Volume: theory against experiment

Ni3(SeO3)3·H2O (P-1). Calculations give 12.29 Å³/atom with r2SCAN+U. Measurements give 12.18 Å³/atom (diffraction).

CuC2N4H3 (P21/c). Calculations give 9.04 Å³/atom with r2SCAN+rVV10. Experiment gives 9.71 Å³/atom (293 K, diffraction).

K2MgV2O7 (P42/mnm). Calculations give 16.56 Å³/atom with DFT (r2SCAN) and 16.58 Å³/atom with r2SCAN+U. Experiment gives 16.62 Å³/atom (diffraction).

TlCdCl3 (Pnma). Calculations give 26.68 Å³/atom with DFT (r2SCAN), 28.3 Å³/atom with DFT (PBE) and 26.43 Å³/atom with HSE06+D3. Experiment gives 26.44 Å³/atom (diffraction).